Computed values

tetragonal lead iron tantalate (Pb2FeTaO6) in P4/mmm
functional: LDA (VWN)
remark: not the ground state
net magnetic moment μ: 0.37 μ_B/atom

tetragonal copper thiochromite (CuCr2S4) in I4_1/amd
functional: PBEsol
average volume per atom: 16.2 Å³/atom
lab value: CuCr2S4 (Fd-3m): volume 16.88 Å³/atom (diffraction)

CaTiN2 in P3m1
functional: r²SCAN
direction-averaged hole mass mh (harmonic mean): 0.713 m₀

BaCa2Al in Cmcm, on the lattice of BaCa2Sn
functional: HSE06
Debye temperature from elastic constants: 180.9 K